At the HSE06 level, HgAg2Cl2Br2 (No. 5) (remark: without LO-TO splitting) shows a highest zone-center phonon of 221 cm⁻¹.

According to AM05, Cd2MgS3 (No. 164) (remark: without LO-TO splitting) has a highest zone-center phonon of 314 cm⁻¹.

According to N12, InScS2 (No. 194) (biaxially strained by -1.5% in the (0001) plane) (remark: without LO-TO splitting) has a highest zone-center phonon of 375 cm⁻¹.

At the PBEsol level, hexagonal diamond Si (No. 194) ((11-20) biaxial strain, ε_∥ = +2%, ε_⊥ = 0) (remark: without LO-TO splitting) shows a highest zone-center phonon of 488 cm⁻¹. Experimentally, unstrained Si (4-layer polytype, P63/mmc) has a highest zone-centre phonon of 516 cm⁻¹ (powder, Raman at room temperature).